Task: estimate the hybrid DFT (HSE06) result for Mg2Cd2HgS5 (R3m) (-2.25% uniaxial strain along [0001]).
Answer: calculated VBM–CBM gap 2.0 eV

Task: estimate the PBE+D3(BJ) result for Be4TeSe7 (F-43m) (remark: doubtful).
Answer: DOS near E_F (about ±0.4 eV) 0.556 states/eV per atom

Q: What does GFN1-xTB (tight binding) give for GeSi5N8 (Pm) (+1.5% biaxial strain in the (001) plane)?
A: The effective mass of electrons is 0.96 m0.

Q: What does HSE06@PBE give for B4SbP3 (P-43m) (+3% biaxial strain in the (110) plane)?
A: The calculated lowest direct bandgap is 1.303 eV.

Q: What does B3PW91 give for GeSi7 (Pm) (+2.4% uniaxial strain along [001], other dimensions held)?
A: The calculated VBM–CBM gap is 1.3 eV.

Task: estimate the DFT (r2SCAN) result for GaAs (P63/mmc).
Answer: formation energy from the elements 0.0 eV atom⁻¹
Experiment gives GaAs (zincblende, F-43m) a formation enthalpy of -74.1 kJ/mol (298.15 K).

Task: estimate the DFT (r2SCAN) result for YLuO3 (P3m1) (+2.4% uniaxial strain along [0001]).
Answer: E_strained − E_unstrained 3.099 meV atom⁻¹ and uniaxial tensile stress (negative in compression) 3.344 GPa

Q: What does DFT (PBEsol) give for B2 LiAg?
A: The V/N is 15 Å^3/atom.
As measured, it has a volume of 15.90 Å³/atom (diffraction).

Q: What does PET-OMAD-S (machine-learned potential) give for GaP (R-3m)?
A: The isotropic aggregate V_S is 3.199 km s⁻¹ and the Debye temperature from elastic wave velocities is 389.1 K.
In experiments on GaP (F-43m), the transverse speed of sound is 3.75 km/s. In experiments on GaP (cubic, F-43m), the Debye temperature is 460 K.

Q: What does DFT (LDA) give for TiTaSi4 (F222)?
A: The V/N is 14 Å^3/atom.

Task: estimate the DFT (LDA) result for Zn2SeTe (P3m1) (+1.5% shear strain between [11-20] and [1-100]) (remark: doubtful: it includes the strain energy of another functional's geometry).
Answer: E_strained − E_unstrained 0.384 meV atom⁻¹

Task: estimate the HSE06@PBE result for NaLaZr2O6 (P4/mmm).
Answer: calculated VBM–CBM gap 5.0 eV